| Compound | Space group | System | Method | Remark | Mean atomic volume [Å^3/atom] | experiment |
|---|---|---|---|---|---|---|
| CuPt | Pm-3m | - | LDA | - | 13 | - |
| AlGaAu2Ca | I-4m2 | - | r²SCAN | - | 20 | - |
| AgNaO2 | C2/c | - | LDA | - | 14 | - |
| GaAlNP | P3m1 | at 3 GPa | r²SCAN | - | 15 | - |
| Mo3TaTi2 | Cmm2 | - | PBEsol | - | 16 | - |
| pyrite-type SiO2 | - | - | LDA | - | 7 | SiO2 (P3221): volume = 12.55 Å³/atom (diffraction) |
| Ge5SiN8 | F-43m | +0.75% equibiaxial strain in (111) | PET-OMat-S (machine-learned potential) | - | 10 | - |
| Bi2TlAg3O6 | C2/m | - | MACE-MPA-0 (machine-learned potential) | - | 18 | - |
| Mg3Ba2Ge | R-3m | - | SCAN+rVV10 | - | 29 | - |
| SnZn2CuSr | Imm2 | - | r²SCAN | - | 21 | - |
| Li3PS4 | P-43m | - | LAK | - | 27 | - |
| RuIrSi2 | Pmn2_1 | - | PBEsol | - | 13 | - |
| InNa3I2Cl4 | P-1 | - | PBEsol | - | 29 | - |
| SnSc2Mg | P4/mmm | - | PET-OMAD-S (machine-learned potential) | - | 21 | - |
| 2H-CuAlO2 | P63/mmc | - | PET-OMat-S (machine-learned potential) | - | 10 | volume = 9.99 Å³/atom (diffraction) |
| LaLuNb2O8 | I-4 | - | MACE-MPA-0 (machine-learned potential) | - | 13 | - |
| Al2MoTi3 | P-3m1 | - | HSE06 | - | 16 | - |
| NbHfSi2C4 | P3m1 | - | rMS-RPBEl | - | 13 | - |
| La2O2Se | I4/mmm | -0.5% biaxial strain in the (001) plane | r²SCAN | - | 20 | unstrained La2O2Se (P-3m1): volume = 20.44 Å³/atom (diffraction) |
| Au2CaBa | P4/mmm | - | AM05 | - | 27 | - |
| Ga4AlBN6 | R3 | at 8 GPa | LDA | - | 10 | - |
| Al2PSb | Pmc2_1 | ε_[001] = +2.4%, uniaxial | r²SCAN | - | 25 | - |
| face-centered cubic Pt | - | +0.5% equibiaxial strain in (110) | PET-OMAD-S (machine-learned potential) | - | 15 | unstrained Pt (Fm-3m): volume = 15.09 Å³/atom (diffraction) |
| Ag2Ge2Si2As5P | P1 | - | SevenNet-0 (machine-learned potential) | doubtful: it relaxed to a cell whose proportions differ from the given one's by over 8% | 23 | - |
| ZrCaP2O8 | P-3m1 | - | LDA | - | 13 | - |
| 3R-NbS2 | R3m | +0.5% equibiaxial strain in (0001) | GFN1-xTB (tight binding) | doubtful: it relaxed to a cell whose proportions differ from the given one's by over 8% | 16 | - |
| w-InN | - | - | PET-MAD-S 1.6 (machine-learned potential) | - | 16 | volume = 15.39 Å³/atom (diffraction) |
| Ga2Cu2Ge | P-3m1 | - | HSE06 | - | 16 | - |
| InBr3 | C2/m | - | r2SCAN+D4 | - | 32 | volume = 30.33 Å³/atom (diffraction) |
| Mg2SiO4 | P-3m1 | +0.5% equibiaxial strain in (0001) | rigid-ion Morse (force field) | - | 11 | unstrained Mg2SiO4 (Pnma): volume = 10.36 Å³/atom (295 K, diffraction) |
| BiSbSe2Te | P21/m | at 3 GPa | PET-OMAD-S+D3(BJ) (machine-learned potential) | - | 26 | - |
| PtW2Ti | Ama2 | - | optB88-vdW | - | 16 | - |